V-Os compound VOs [Pm-3m] by DFT-r2SCAN => theoretical E<sub>g</sub> 0.0 eV
BaSc<sub>31</sub>Se<sub>32</sub> (barium scandium selenide) [P4/mmm] by DFT-r2SCAN => theoretical E<sub>g</sub> 0.0 eV
TlIn<sub>2</sub>F<sub>7</sub> (thallium indium fluoride) [Imm2] by DFT-HSE06 => theoretical E<sub>g</sub> 5.1 eV
OsTe16S7O56 [Pm] by DFT-HSE06 => theoretical E<sub>g</sub> 2.2 eV
MgBeSe2 [Pna21] by DFT-HSE06 => theoretical E<sub>g</sub> 4.2 eV
Ti-Ni-Hg compound TiNi<sub>7</sub>Hg<sub>3</sub> [P-3] by DFT-r2SCAN => theoretical E<sub>g</sub> 0.0 eV
Cr<sub>2</sub>TiO<sub>8</sub> (chromium titanium oxide) [C2/m] by DFT-HSE06 => theoretical E<sub>g</sub> 2.8 eV
Sr2CaMoO6 [P21/c] by DFT-HSE06 => theoretical E<sub>g</sub> 3.8 eV; vs measured: optical gap = 2.7 eV (at room temperature, from the onset of optical absorption)
TaS<sub>2</sub>Br<sub>2</sub> [C2/m] by G0W0 with spin-orbit coupling => theoretical E<sub>g</sub> 3.0 eV
Zn2AuInTe4 [I-42m] by HSEsol => theoretical E<sub>g</sub> 1.1 eV
Ag2MgSiSe4 [I-4] by DD-RSH-CAM with spin-orbit coupling => theoretical E<sub>g</sub> 2.8 eV
Ba<sub>3</sub>TiO<sub>5</sub> (barium titanium oxide) [P4/ncc] by DD-r2SCANH with spin-orbit coupling => theoretical E<sub>g</sub> 5.4 eV
Ba23PdMo8O48 [P4/m] by r2SCANh => theoretical E<sub>g</sub> 1.4 eV
Lu<sub>2</sub>Se<sub>3</sub> (lutetium selenide) [R-3m] by r2SCAN+D4 => theoretical E<sub>g</sub> 2.1 eV
Na3CaOF3 [Pm-3m] by DFT-HSE06 => theoretical E<sub>g</sub> 3.7 eV
La<sub>3</sub>SnN (lanthanum tin nitride) [R-3m] by DFT-PBEsol => theoretical E<sub>g</sub> 0.0 eV